Calculated properties

Within HSE06, Ag2CuSbS4 in I-42m, #121 is found to have a calculated smallest direct gap of 0.96 eV, a calculated Eg^SOC of 0.94 eV, a density of 4.82 g/cm³ and a signed distance to the hull of all other phases (positive above) of 25 meV atom⁻¹.
Within r2SCAN+U, LiGaO2 in Pnma, #62 is found to have a calculated smallest direct gap of 3.81 eV. Experimentally, LiGaO2 (orthorhombic, Pna21) has a band gap of 5.6 eV.
pyrochlore Bi2Ti2O7 was studied in HSE06, where its calculated smallest direct gap equals 3.92 eV, its density equals 7.63 g/cm³ and its signed distance to the hull of all other phases (positive above) equals 60 meV atom⁻¹. Experiment gives it a band gap of 3.0 eV.
Sc2WO6 in P2/c, #13 was studied in r2SCANh, where its calculated smallest direct gap equals 4.51 eV, its calculated Eg^SOC equals 4.44 eV, its density equals 6.31 g/cm³ and its signed distance to the hull of all other phases (positive above) equals 6 meV atom⁻¹.
Within HSE06, InSb2S4Cl in C2/m, #12 is found to have a calculated smallest direct gap of 2.25 eV and a calculated Eg^SOC of 2.14 eV. As measured, it has a band gap of 1.8 eV (UV-vis diffuse reflectance).
Within r2SCAN, BiGaO3 in Pm, #6 is found to have a calculated smallest direct gap of 3.32 eV.
Within HSE06, Be4HfN4 in I4/m, #87 is found to have a calculated smallest direct gap of 1.51 eV.
Pa3Ir3Sb4 in I-43d, #220 was studied in HSE06, where its calculated smallest direct gap equals 1.20 eV and its calculated Eg^SOC equals 0.91 eV.